Computed values

At the HSE level, Hf2SiAs3 (P-4m2) (remark: doubtful: it includes the strain energy of another functional's geometry) shows a formation energy from the elements of -0.83 eV/atom. According to GGA-PBEsol, Cu2InAlSe4 (I-4) (+0.75% biaxial strain in the (001) plane) has a calculated band-gap energy of 0.24 eV. At the HSE level, ordered Ga0.25Al0.75N (R-3m, #166) ((0001)-plane biaxial strain: -3%) shows a calculated E_g (direct) of 5.716 eV. In experiments on Ga0.25Al0.75N (alloy, wurtzite, P63mc), the band gap is 5.25 eV (film, 300 K, deep-UV photoluminescence). At the HSE level, chalcopyrite LiInTe2 shows a calculated band-gap energy of 2.29 eV. Experiment gives it a band gap of 1.46 eV (chalcopyrite). According to GGA-PBEsol, HgZnSeS (Cc) (+2.4% uniaxial strain along [010], other dimensions held) has a lowest zone-centre optic mode frequency (negative when imaginary) of 34.40 cm⁻¹. According to HSE12s, YNi2Si2 (I4/mmm, #139) has a calculated band-gap energy of 0.00 eV. According to PET-OMAD-S (machine-learned potential), PbSnSeTe (R3m, #160) has a Hill shear modulus of 16.86 GPa, an aggregate Young's modulus Y (VRH) of 44.98 GPa, a single-crystal elastic constant C11 of 70.44 GPa, a single-crystal elastic constant C12 of 21.12 GPa, a single-crystal elastic constant C13 of 42.99 GPa and a single-crystal elastic constant C33 of 51.37 GPa. At the r²SCAN level, Sr2Ga2Al2TeS7 (Cm) (+1.2% uniaxial strain along [100]) (remark: doubtful: two programs disagree under PBEsol) shows a longest S–neighbour distance in the first coordination sphere of 2.304 Å. According to LDA, LaCuSn (F-43m) has an incompressibility of 80 GPa. At the r²SCAN level, triclinic CaGe2O5 ((100)-plane biaxial strain: -2%) shows a V/N of 11.1 Å³/atom. When unstrained CaGe2O5 (P-1) is measured, the volume is 11.35 Å³/atom (diffraction). According to r²SCAN, Mn2FeZn (F-43m, #216) has a density of 6.966 g cm⁻³, a mean nearest-neighbour (NN) spacing of 2.615 Å, an a-axis length of 6.040 Å and an average nearest-neighbor distance at the 8-coordinate Zn site of 2.615 Å. According to r²SCAN, BeAg2Br4 (I-42m, #121) has a formation energy from the elements of -0.84 eV/atom. At the rSCAN level, Au3NbSe2Te2 (Cmm2, #35) (remark: doubtful: it includes the strain energy of another functional's geometry) shows a formation energy from the elements of -0.36 eV/atom. At the r²SCAN level, Be3Cd3SeTe5 (P3m1, #156) shows a V/N of 27.8 Å³/atom. According to r2SCAN+D3(BJ)-ATM+SOC, Ba2SrIn2P4 (C2/m) (remark: doubtful: it includes the strain energy of another functional's geometry) has a formation energy from the elements of -1.01 eV/atom. According to r2SCAN+D3(BJ), Te2Se (P63mc) (+1% uniaxial strain along [1-100]) has a lowest zone-centre optic mode frequency (negative when imaginary) of 19.94 cm⁻¹. According to LDA, AuInS2 (I-42d) has a calculated band-gap energy of 0.00 eV. At the PET-OMat-S (machine-learned potential) level, FeAu2Cu (P4/mmm) shows a V/N of 15.1 Å³/atom. According to GGA-PBEsol, chalcopyrite BeGeN2 (remark: doubtful) has a conduction-band effective mass of 0.37 m_e. At the N12 level, Al4P2AsSb (Amm2, #38) shows a lowest zone-centre optic mode frequency (negative when imaginary) of 64.78 cm⁻¹. According to HSE, CuAl2-type Ta2Ni (I4/mcm, #140) has a V/N of 15.4 Å³/atom. In experiments on it, the volume is 15.55 Å³/atom (diffraction). According to GGA-PBEsol, Ta2SiC (P6_3/mmc, #194) (lattice parameters set to Ta2GaC values) has a calculated band-gap energy of 0.00 eV. At the SevenNet-l3i5+D3(BJ) (machine-learned potential) level, ScFBrI (R3m) shows a formation energy from the elements of -2.34 eV/atom. According to AM05, Cs2NaCdF6 (Fm-3m, #225) ((001)-plane biaxial strain: +3.6%) (remark: without LO-TO splitting) has a highest phonon wavenumber at q = 0 (without LO–TO splitting) of 433 cm⁻¹.